First-principles data

CsFe2S3 (C2/m, #12), V_Fe⁰ defect, 24-atom cell, μi = μi(pure element); r²SCAN (remark: doubtful: it includes the strain energy of another functional's geometry); E_f: 2.64 eV
Al4CrHf (Pmma, #51), N_i⁰ defect, 24 atoms per supercell; r²SCAN; electronic density of states near the Fermi level (within about 0.4 eV): 0.395 states/eV per atom; spin polarization near EF: -21.92 %; total spin moment per cell: 6.018 Bohr magnetons; maximum local spin moment: 1.733 Bohr magnetons
STeY2 (P6_3/mmc, #194), (11-20)-oriented surface, 4.0-Å-thick slab; r²SCAN+SOC (remark: doubtful: it includes the strain energy of another functional's geometry); specific surface energy: 0.81 J m⁻²
La2Cu3Al (P63/mmc), neutral Cu vacancy, 36-atom cell, from the pure elements; MACE-MPA-0 (machine-learned potential); E_f: 0.97 eV
YVO4 (I41/amd); DD-PBE0; theoretical widest band gap in the vicinity of the Fermi level: 5.044 eV; theoretical electronic gap between occupied and empty levels: 5.044 eV; vs experiment: optical gap = 4.0 eV (approximate absorption edge)
Hf2Se4Te2Ti (C2/m, #12), La_Hf defect, substituted fraction x = 1/6; r²SCAN+D3(BJ); length of lattice vector a: 14.76 angstrom; b lattice parameter: 3.800 angstrom; c lattice constant: 9.041 angstrom; average nearest-neighbor distance at the 6-coordinate dopant site: 3.014 angstrom; lattice volume change on a per-atom basis: 3.308 %
In3S2Se2 (C2/m, #12); GGA-PBEsol; frequency of the lowest Γ-point optical mode (negative values denote imaginary frequencies): 55.73 cm⁻¹
Cs2P2MnSe6 (P21/c); HSE06; theoretical widest band gap in the vicinity of the Fermi level: 2.718 eV; theoretical electronic gap between occupied and empty levels: 2.718 eV; maximum local spin moment: 4.633 Bohr magnetons; vs experiment: band gap = 2.19 eV (powder, 295 K, diffuse reflectance)
FeSc6Zn5 (Immm, #71), (001)-oriented surface, 20.6-Å-thick slab; HSE06; electronic density of states near the Fermi level (within about 0.2 eV): 0.501 states/eV per atom
ScZr2Co, (100) film, about 9 Å thick (on the ordered crystal's own axes), with Fe for the outermost Co; HSE06; total magnetic moment per atom: 0.10 μB per atom
O6Ru2Sr (P-31m, #162), Ir_Ru defect, substituted fraction x = 1/6; r²SCAN (remark: doubtful); total spin moment per cell: 1 Bohr magnetons; maximum local spin moment: 1.571 Bohr magnetons
CsBeBr3 (Cmc21), (010) surface, 14.2 Å film; N12-SX (remark: doubtful: the cells may differ in a second way, such as a distortion that only some of them made, so their differences needn't come from the stated change); ionization potential: 7.04 eV
K2Li2O4Rh (C2/m, #12), Na_Li defect, dopant: Na, 12.5%; PBE0 (remark: doubtful); theoretical widest band gap in the vicinity of the Fermi level: 1.980 eV; theoretical electronic gap between occupied and empty levels: 1.980 eV
Pt3Zn2 (R-3m, #166), (10-11)-oriented surface, 4.8-Å-thick slab; LDA; vacuum work function: 4.93 eV
GaIn6N8Sc (C2/m, #12), V_N⁰ defect (site 2 of 4), 32-atom cell, μi = μi(pure element); r²SCAN (remark: doubtful); E_f: 1.92 eV
ClOPu (P4/nmm, #129), (100)-oriented surface, 5.9-Å-thick slab; MACE-MPA-0 (machine-learned potential); specific surface energy: 0.73 J m⁻²
CaO3Sr2 (P-3m1, #164); r²SCAN; theoretical band-gap energy: 3.85 eV
GeLaPd2Sb (P4/nmm, #129), (110)-oriented surface, 6.7-Å-thick slab; mBEEF; electronic density of states near the Fermi level (within about 0.2 eV): 0.749 states/eV per atom
TaTi3W4 (Cmm2, #35); MACE-MPA-0 (machine-learned potential); E_form: -0.02 eV atom⁻¹
Ni2O4Si spinel, F_O defect, substituted fraction x = 1/16; r²SCAN+rVV10; theoretical widest band gap in the vicinity of the Fermi level: 1.013 eV; theoretical electronic gap between occupied and empty levels: 0.910 eV
hexagonal B2V; HSEsol; electronic density of states near the Fermi level (within about 0.4 eV): 0.284 states/eV per atom
AuCaSb (P6_3mc, #186), (11-20)-oriented surface, 7.0-Å-thick slab; HSE06; theoretical band-gap energy: 0.56 eV
BiGaSe3 (P2_1/m, #11), (010)-oriented surface, 15.6-Å-thick slab; HSE06 (remark: doubtful: the cells may differ in a second way, such as a distortion that only some of them made, so their differences needn't come from the stated change); electron affinity χ: 4.07 eV
AlBCu2S4 (I-4, #82), Zn_Al defect, substituted fraction x = 1/4; r²SCAN; length of lattice vector a: 5.126 angstrom; c lattice constant: 9.867 angstrom; average nearest-neighbor distance at the 4-coordinate dopant site: 2.301 angstrom; lattice volume change on a per-atom basis: 0.334 %